First-principles data

| Compound | Symmetry | System | Method | Remark | Calculated E_g [eV] | measured |
|---|---|---|---|---|---|---|
| tetragonal silver tungsten sulfide | I-42m, tetragonal | - | hybrid DFT (HSE06) | - | 2.0 | - |
| hexagonal Mo4InB2P | P-6m2, hexagonal | - | LDA (VWN) | - | 0.0 | - |
| Cs2Se | Fm-3m | - | hybrid DFT (HSE06) | - | 2.6 | - |
| orthorhombic RbAuSe | Cmcm, orthorhombic | - | HSE06@PBE | - | 2.6 | - |
| monoclinic CsNaPdO2 | C2/m, monoclinic | - | hybrid DFT (HSE06) | - | 2.2 | - |
| hexagonal NaTaSe2 | P-6m2, hexagonal | - | SCAN+rVV10 | - | 0.5 | - |
| Cd3HgMn2Te6 | P3m1 | - | CAM-B3LYP | not the ground state | 3.4 | - |
| 2H-tungsten diselenide | - | at 1.5 gigapascals | DD-r2SCANH | - | 1.3 | WSe2 (P63/mmc) at ambient pressure: band gap 1.22 eV (indirect) |
| Au2Ga2SeS3 | Cm | - | hybrid DFT (HSE06) | - | 2.5 | - |
| trigonal Os3As2 | P-3m1, trigonal | shear strain of +3% between the [0001] and [11-20] directions | r2SCAN+SOC | - | 0.0 | - |
| orthorhombic HfW2TiO8 | Cmmm, orthorhombic | lattice fixed to that of HfZr2TiO8 | DFT (PBEsol) | - | 0.0 | - |
| rhombohedral gallium(II) sulfide | R-3m, rhombohedral | uniaxial strain ∥ [0001]: -1% | DFT-LDA | - | 1.3 | GaS (3-layer polytype, R-3m): band gap 2.55 eV (film, room-temperature photoluminescence) |